Formula; Space group; Case; experiment; Theory; Remark; Volume [Å³ per atom]
orthorhombic Li3AgI4; Fmm2, no. 42; -; -; r2SCAN; -; 33.5
trigonal CuZnAlO3; P3m1, no. 156; -; -; r²SCAN+D3(BJ); -; 9.5
rhombohedral In4Al3As4P3; R3m, no. 160; at 3 GPa; -; MACE-MPA-0 (machine-learned potential); -; 24.5
HfV3O6; R-3; -1.6% biaxial strain in the (0001) plane; -; r2SCAN; -; 11.6
hexagonal FeCoAl; P6_3/mmc, no. 194; -; -; r2SCAN; doubtful; 12.1
bcc nickel; -; -; Ni (Fm-3m): volume 10.94 Å³/atom (diffraction); PBEsol; -; 10.5
TiMoS3Se; R3m; -; -; HSE06+D3(BJ); -; 17.7
tetragonal Ca2Ir3As4; P4mm, no. 99; -; -; PBEsol; -; 18.7
monoclinic Mo2TaNbAs6; Cm, no. 8; at 12 GPa; -; PBEsol; -; 16.3
W6InSn; Pm-3; -; -; SevenNet-l3i5 (machine-learned potential); -; 17.0
UCoAl4; P-62m; -; volume 16.61 Å³/atom (293 K, diffraction); PBEsol; -; 16.0
triclinic Rb2Sb2TeSe3; P1, no. 1; -; -; HSE06; -; 39.8
tetragonal MnFePtNi9; P4mm, no. 99; -2.4% biaxial strain in the (001) plane; -; PBEsol; -; 10.8
orthorhombic Sr2LiAgIn4Pb2; Amm2, no. 38; -; -; HSE06; -; 27.9
trigonal SrFe2Se6; P-31m, no. 162; at 0.5 GPa; -; r2SCAN; doubtful; 24.2
CoNiAlSi2; Pm; -; -; PBEsol; -; 12.3